TiPd7 (space group I4/mmm), +1.2% biaxial strain in the (100) plane by DFT-PBEsol → DOS within ~0.2 eV of EF 0.853 states/eV per atom, E_strain 2.246 meV/atom, average in-plane normal stress (+ tensile, − compressive) 2.242 GPa
ordered CaTiSn0.5Si0.5O5 (space group #5), (010)-plane biaxial strain: +0.75% by DFT-HSE06 → volume per atom 12.5 Å3/atom
Sr4GeS5 (space group I4), at 1 GPa by HSE12s → calculated Eg (direct) 3.434 eV
magnesium telluride (space group #129) by rev-vdW-DF2 → volume per atom 31.2 Å3/atom; vs expt.: MgTe (P63mc): volume = 33.00 Å³/atom (diffraction)
bismuth oxyselenide (space group #71) by DFT-PBEsol → formation energy -0.88 eV atom⁻¹; vs expt.: Bi2O2Se (I4/mmm): formation enthalpy = -437.7 kJ/mol (298 K, temperature dependence of measured decomposition pressure)
indium phosphide (space group #136) by DFT-r2SCAN → calculated bandgap energy 1.17 eV; vs expt.: InP (phase not stated): band gap = 1.35 eV (direct, approximate)
ordered Al0.25In0.75N (space group #215) by MACE-MPA-0 (machine-learned potential) (remark: without LO-TO splitting) → highest-frequency Γ mode without LO–TO splitting 622 cm^-1
LaYCu2In6 (space group Amm2) by MACE-MPA-0 (machine-learned potential) (remark: without LO-TO splitting) → highest-frequency Γ mode without LO–TO splitting 224 cm^-1
GaAlS2 (space group Pnma) by DFT-HSE06 → calculated Eg (direct) 2.415 eV
Pb2HfZrO6 (space group P1) by MS0 → formation energy -2.65 eV atom⁻¹
Au3N (space group Pm-3m) by rev-vdW-DF2 → G_VRH 18.86 GPa, Young's modulus (Voigt–Reuss–Hill average) 53.42 GPa, elastic tensor component C11 180.7 GPa, elastic tensor component C12 69.51 GPa, elastic tensor component C44 7.25 GPa, Voigt-Reuss-Hill Poisson ratio ν_VRH 0.416
ordered Hf1.5Zr1.5Rh2Cu (space group #139) by PET-MAD-S 1.6 (machine-learned potential) → G_VRH 26.24 GPa, Young's modulus (Voigt–Reuss–Hill average) 73.96 GPa, Γ-point frequency of the computational cell's topmost phonon branch 182.9 cm^-1, excess enthalpy over a mechanical mixture of P4/mmm Hf3Rh2Cu and P4/mmm Zr3Rh2Cu 1.914 meV/atom, Voigt-Reuss-Hill Poisson ratio ν_VRH 0.409, polycrystalline longitudinal sound velocity 3.991 km s⁻¹